Crystal; Space group; System; Theory; Remark; Result; experiment
CsTa₁₃GaBi₄; P2/m, #10; -; r²SCAN; -; mean atomic volume 24.1 Å³ per atom; -
PbCu₃O₄; Pm-3n, #223; -; r²SCAN+U; -; K0 144 GPa; -
Pr₂MgNiO₆; P2₁/c, #14; neutral missing O atom; r²SCAN; 4f moments left out; net moment change per monovacancy (ΔM_vac) 0.00 μB; -
ZnAl; P6₃/mmc, #194; -; r²SCAN; -; magnetization M 0.00 Bohr magnetons per atom; -
HfIrZn; Cmcm, #63; (021) facet; r²SCAN; -; surface formation energy 1.91 J m⁻²; -
RaHfSe₃; Pnma, #62; -; r²SCAN; -; theoretical band gap 0.93 eV; -
Cu3P; P63/mmc; -; r²SCAN+rVV10; -; magnetization M 0.00 Bohr magnetons per atom; -
Ag2MgGeSe4; P-42m; neutral Ge vacancy; r²SCAN+rVV10; -; net moment change per monovacancy (ΔM_vac) 0.00 μB; -
Mg15Sn16GeBP31; P1; -; r²SCANh; -; formation energy from the elements -0.37 eV atom⁻¹; -
indium monoselenide; Pnnm, #58; -; r²SCAN+rVV10; -; K0 32 GPa; InSe (3-layer polytype, R3m): bulk modulus 35 GPa (ultrasonic measurement)
Ti₂WNi; Fm-3m, #225; (331) facet, non-spin-polarized; PBEsol; -; workfunction 4.26 eV; -
CaMg₂AsP; P3m1, #156; -; r²SCAN; -; formation energy from the elements -1.14 eV atom⁻¹; -
tantalum hemicarbide; Pbcn, #60; (110) facet; r²SCAN; -; surface formation energy 3.55 J m⁻²; -
Nb₂MnAl₃; P6₃/mmc, #194; -; r²SCAN; -; average energy of a set of vacancies 1.87 eV; -
Sm₂Th₂UO₁₀; R-3m, #166; (0001) facet, on: anion; r²SCAN; -; E_ads(H) on an anion -1.00 eV; -
AgInSi₂O₆; C2/c, #15; Cd replacing In; r²SCAN, against HSE06's band edges; -; "dopant acceptor level above the VBM 1.67 eV; trap depth of the deepest defect level, relative to the nearest band edge 1.67 eV"; -
BaSrZrNbO₆; F-43m, #216; -; r²SCAN; -; "shear modulus μ 92 GPa; Young's modulus E 235 GPa"; -
ScCoSn; F-43m, #216; -; r²SCAN; -; formation energy from the elements -0.37 eV atom⁻¹; -
Mn₁₃(As₃O₆)₄(OH)₁₄; P-1, #2; -; r²SCAN+U+rVV10; -; mean atomic volume 13.3 Å³ per atom; -
Al5AsP4; Cmc21; -; HSEsol; -; formation energy from the elements -0.68 eV atom⁻¹; -
Ba₂IF₃; P4/nmm, #129; (001) facet; r²SCAN; -; surface formation energy 0.05 J m⁻²; -
Ca₂Bi₂O₇; C2/c, #15; -; r²SCAN; -; "density ρ 6.54 g cm⁻³; decomposition energy (negative if stable) -23 meV/atom; E_coh per atom 4.47 eV atom⁻¹"; -
HfFe₂Co₃; P-3m1, #164; -; r²SCAN; -; "shear modulus μ 93 GPa; Young's modulus E 238 GPa"; -
C38-type manganese aluminum germanide; -; -; r²SCAN; -; "largest atomic magnetic moment 2.56 μB; magnetization 0.62 T; absolute value of the spin polarization at EF 45 %; energy advantage of parallel spin alignment over the best alternative arrangement 24 meV per magnetic atom"; ordered moment 1.4 μB (powder, for Mn, neutron diffraction), saturation magnetisation 0.36 T
KLi2NbSi4O12; C2; -; r²SCAN; -; mean atomic volume 11.8 Å³ per atom; -
Si35C37; P-4m2; -; HSE06; -; theoretical band gap 2.21 eV; -
ordered Mg₀.₈Cd₀.₂S; P6₃/mmc, #194; -; HSE06; -; theoretical band gap 3.53 eV; -
BaCu2P4; Fddd; -; r²SCAN; -; magnetization M 0.00 Bohr magnetons per atom; -
InTiMo₂O₆; Amm2, #38; -; r²SCAN; -; "shear modulus μ 39 GPa; Young's modulus E 98 GPa"; -
Sr3Al10Si2; C2/m; (10-2) surface; r²SCAN; -; surface formation energy 0.72 J m⁻²; -
Ni2Pt3; P-1; (001) surface; r²SCAN; -; r²SCAN adsorption energy E_ads of molecularly adsorbed CH₄ -0.08 eV; -
rubidium metaphosphate; Cmcm, #63; -; G0W0 from r²SCAN; -; theoretical QP gap at the G0W0 level 8.34 eV; -